First-principles data

CdCN₃H₆I₃ (Cc) by r²SCAN+rVV10 (remark: without LO-TO splitting) => highest phonon wavenumber at q = 0 (without LO–TO splitting) 3638 1/cm
Bi4O7 (P-1) by DFT (r2SCAN) (remark: without LO-TO splitting) => highest phonon wavenumber at q = 0 (without LO–TO splitting) 649 1/cm
SrCu₃Ti₄O₁₂ (Im3̄) by DFT (r2SCAN) (remark: without LO-TO splitting) => highest phonon wavenumber at q = 0 (without LO–TO splitting) 713 1/cm
CsCl-type ZrRu by DFT (r2SCAN) (remark: without LO-TO splitting) => highest phonon wavenumber at q = 0 (without LO–TO splitting) 188 1/cm
CuPtF₆ (Cc) by DFT (r2SCAN) (remark: without LO-TO splitting) => highest phonon wavenumber at q = 0 (without LO–TO splitting) 623 1/cm
LaAsO₃ (P2₁/c) by DFT (r2SCAN) (remark: without LO-TO splitting) => highest phonon wavenumber at q = 0 (without LO–TO splitting) 758 1/cm
Sc3IrO6 (R-3) by DFT (r2SCAN) (remark: without LO-TO splitting) => highest phonon wavenumber at q = 0 (without LO–TO splitting) 676 1/cm
Ba2ZnF6 (Cmce) by DFT (r2SCAN) (remark: without LO-TO splitting) => highest phonon wavenumber at q = 0 (without LO–TO splitting) 477 1/cm
Ta₂AlC MAX phase (P6₃/mmc) by DFT (r2SCAN) (remark: without LO-TO splitting) => highest phonon wavenumber at q = 0 (without LO–TO splitting) 666 1/cm
PbZrO₃ (I4/mcm) by DFT (r2SCAN) (remark: has imaginary modes; without LO-TO splitting) => highest phonon wavenumber at q = 0 (without LO–TO splitting) 790 1/cm
Cu₂(PO₄)(OH) (P2₁/c) by DFT (r2SCAN) (remark: without LO-TO splitting) => highest phonon wavenumber at q = 0 (without LO–TO splitting) 3622 1/cm [expt.: Cu2(PO4)(OH) (Pnnm): highest zone-centre phonon 3471 cm⁻¹ (powder, FTIR absorption)]
Bi₃O₂F₅ (Pnma) by DFT (r2SCAN) (remark: has imaginary modes; without LO-TO splitting) => highest phonon wavenumber at q = 0 (without LO–TO splitting) 522 1/cm
CaInMoF₆ (P3̄1c) by r²SCAN+U (remark: without LO-TO splitting) => highest phonon wavenumber at q = 0 (without LO–TO splitting) 493 1/cm
tetragonal Ruddlesden-Popper Sr₃Hf₂O₇ (I4/mmm) by DFT (r2SCAN) (remark: without LO-TO splitting) => highest phonon wavenumber at q = 0 (without LO–TO splitting) 739 1/cm
PbCu₂O₂ (C2/c) by DFT (r2SCAN) (remark: without LO-TO splitting) => highest phonon wavenumber at q = 0 (without LO–TO splitting) 610 1/cm
Sb2O(SO4)2 (P41212) by DFT (r2SCAN) (remark: without LO-TO splitting) => highest phonon wavenumber at q = 0 (without LO–TO splitting) 1183 1/cm
Cs2AgVS4 (Fddd) by r²SCAN+rVV10 (remark: without LO-TO splitting) => highest phonon wavenumber at q = 0 (without LO–TO splitting) 478 1/cm
MoOF (P3m1) by r²SCAN+U+rVV10 (remark: without LO-TO splitting) => highest phonon wavenumber at q = 0 (without LO–TO splitting) 509 1/cm
elpasolite-type (NH₄)₂NaInF₆ by DFT (r2SCAN) (remark: has imaginary modes; without LO-TO splitting) => highest phonon wavenumber at q = 0 (without LO–TO splitting) 3483 1/cm
Mg3CrN4 (Pmn21) by DFT (r2SCAN) (remark: without LO-TO splitting) => highest phonon wavenumber at q = 0 (without LO–TO splitting) 878 1/cm
Sc₂In₄O₉ (P3̄c1) by DFT (r2SCAN) (remark: without LO-TO splitting) => highest phonon wavenumber at q = 0 (without LO–TO splitting) 643 1/cm
SrAgScS₃ (P2₁/m) by DFT (r2SCAN) (remark: without LO-TO splitting) => highest phonon wavenumber at q = 0 (without LO–TO splitting) 306 1/cm
NaCuSe (P4/nmm) by DFT (r2SCAN) (remark: without LO-TO splitting) => highest phonon wavenumber at q = 0 (without LO–TO splitting) 185 1/cm
Zn₃MnSe₄ (P4̄3m) by DFT (r2SCAN) (remark: without LO-TO splitting) => highest phonon wavenumber at q = 0 (without LO–TO splitting) 254 1/cm